With hybrid DFT (HSE06), we obtain for tetragonal Fe₃Au₂ [P4/mmm, No. 123] a V/N of 15 Å³/atom.
Calculations on rhombohedral Zr₂VAl₃ [R3̄m, No. 166] (ferromagnetic (101̄0) sheets with alternating magnetization) with DFT (LDA) (remark: doubtful: it includes the strain energy of another functional's geometry) yield a relative energy vs. FM start of -3.61 meV per V atom.
Calculations on monoclinic Cs₂PdHg₂Cl₈ [C2/m, No. 12] with DFT (r2SCAN) yield a formation enthalpy of -1.3 eV atom⁻¹.
With DFT (r2SCAN), we obtain for tetragonal Au₂AgSb [P4/mmm, No. 123] (remark: doubtful) a mean density of states in a window of roughly ±0.2 eV centred on E_F of 0.352 states/eV per atom.
With DFT-PBEsol, we obtain for V6Ni3Pt [Amm2] (at 12 GPa) a V/N of 12 Å³/atom.
With optB88-vdW, we obtain for trigonal Zr₃TiC₂Pb₂ [P3m1, No. 156] a formation enthalpy of -0.7 eV atom⁻¹.
Calculations on monoclinic Bi₂Si₂O₇ [C2/m, No. 12] (biaxially strained by -0.5% in the (001) plane) with DFT (LDA) yield an electron effective mass of 0.73 m_e.
Calculations on cubic CuAg₇ [Fm3̄m, No. 225] with DFT-PBEsol yield a formation enthalpy of 0.0 eV atom⁻¹.
Calculations on triclinic NiPtAl₁₂ [P1̄, No. 2] with hybrid DFT (HSE06) yield a mean density of states in a window of roughly ±0.4 eV centred on E_F of 0.295 states/eV per atom.
With DFT-PBEsol, we obtain for cubic RuIr₃ [Pm3̄m, No. 221] (cell parameters taken from FeIr₃) (remark: doubtful) an average v_F of 7.146 10⁵ m/s.
With mBEEF, we obtain for HfPd6Sn [P4/mmm] (on the lattice of HfRh6Sn) a mean density of states in a window of roughly ±0.2 eV centred on E_F of 0.168 states/eV per atom.
Calculations on hexagonal MnAl₆Si₂ [P6̄2m, No. 189] with hybrid DFT (HSE06) yield a formation enthalpy of 0.1 eV atom⁻¹.
With rSCAN, we obtain for hexagonal TiPtGa [P6₃/mmc, No. 194] a formation enthalpy of -0.9 eV atom⁻¹.
Calculations on tetragonal RbCuFeTe₂ [I4̄m2, No. 119] with DFT (LDA) (remark: not the ground state; doubtful: it includes the strain energy of another functional's geometry) yield a formation enthalpy of -0.2 eV atom⁻¹.
With optB88-vdW, we obtain for tetragonal Zr₂CoNiSb₂ [P4̄m2, No. 115] (cell parameters taken from Zr₂CoNiBi₂) a mean density of states in a window of roughly ±0.2 eV centred on E_F of 0.505 states/eV per atom.
Calculations on rhombohedral gold tribromide (AuBr₃) [R3̄m, No. 166] with MS2 yield a mean density of states in a window of roughly ±0.2 eV centred on E_F of 0.394 states/eV per atom and an average v_F of 2.016 10⁵ m/s.
Calculations on tetragonal xenon tetrafluoride (XeF₄) [I4/m, No. 87] (8 GPa) with rVV10 yield a V/N of 13 Å³/atom.
With WC, we obtain for monoclinic C₁₀H₈BrN₃O₂ [P2₁/m, No. 11] (biaxially strained by -1% in the (001) plane) a calculated energy band gap of 2.3 eV.
Calculations on C18H12As4 [P-1] with BEEF-vdW (remark: doubtful: the cells may differ in a second way, such as a distortion that only some of them made, so their differences needn't come from the stated change) yield a hole effective mass (harmonic mean over directions) of 0.823 m_e.
Calculations on orthorhombic Mg₃ZnO₄ [Cmmm, No. 65] with DFT (r2SCAN) yield a formation enthalpy of -2.6 eV atom⁻¹.
Calculations on trigonal Ti₂CoPd₂Si₄ [P3̄m1, No. 164] (+0.8% [112̄0] uniaxial strain) with hybrid DFT (HSE06) yield a V/N of 15 Å³/atom.
Calculations on monoclinic In₅P₃As₂ [C2, No. 5] with HSE06@PBE yield a calculated energy band gap of 0.8 eV. When In5P3As2 (alloy, F-43m) is measured, the band gap is 0.93 eV (film, 4 K, photoluminescence).
With AM05, we obtain for fcc platinum a C44 of 90.89 GPa, an isotropic Poisson ratio (VRH) of 0.383, an isotropic aggregate V_P of 4.251 km/s, a v_t (polycrystal) of 1.854 km/s and a Θ_D (elastic) of 253.3 K. Measurements on Pt (Fm-3m) find a C44 of 76.5 GPa (single crystal, 300 K), a Poisson's ratio of 0.39 (fcc, 293 K), a longitudinal speed of sound of 3.96 km/s (polycrystal, 293 K), a transverse speed of sound of 1.747 km/s (cubic, 0 K) and a Debye temperature of 240 K (compiled low-temperature limit).
Calculations on tetragonal Pt₅GaAs [P4/mmm, No. 123] with OFR2 yield a formation enthalpy of -0.4 eV atom⁻¹.
Calculations on tetragonal Al₅P₂As₃ [I4̄m2, No. 119] (1 GPa) with DFT-PBEsol yield an energy at which optical absorption first reaches 10 per micrometre of 3.008 eV, a R at 589 nm of 30.83 %, a RI at 589 nm of 3.497, an extinction coefficient k at 589 nm of 0.002, a RI at 193 nm of 1.173 and an extinction coefficient k at 193 nm of 2.582.
Calculations on LaSc3O6 [R-3] with DFT (r2SCAN) yield a calculated energy band gap of 4.4 eV.
Calculations on rhombohedral In₂Al₃N₅ [R3m, No. 160] with DFT (r2SCAN) yield a V/N of 12 Å³/atom.
Calculations on monoclinic FeCu₂ [P2₁/m, No. 11] with DFT (r2SCAN) (remark: not the ground state; doubtful: it includes the strain energy of another functional's geometry) yield a formation enthalpy of 0.2 eV atom⁻¹.
With r2SCAN+SOC, we obtain for NiPtO4 [P-3m1] (-3% uniaxial strain along [0001], other dimensions held) an electron effective mass of 1.22 m_e.
With DFT (r2SCAN), we obtain for cubic CrRh₃ [Pm3̄m, No. 221] (+3.6% uniaxial deformation along [111], cell otherwise fixed) a calculated energy band gap of 0.0 eV.
Calculations on C18H10Br2N2O4 [P21/c] (at 2 GPa) with vdW-DF-cx (remark: doubtful: the cell's symmetry or starting geometry may have kept it from a lower structure) yield a calculated energy band gap of 0.0 eV.
Calculations on cubic Cs₂AgIrCl₆ [Fm3̄m, No. 225] with hybrid DFT (HSE06) yield a calculated direct band gap of 2.189 eV and a hole effective mass (harmonic mean over directions) of 2.759 m_e.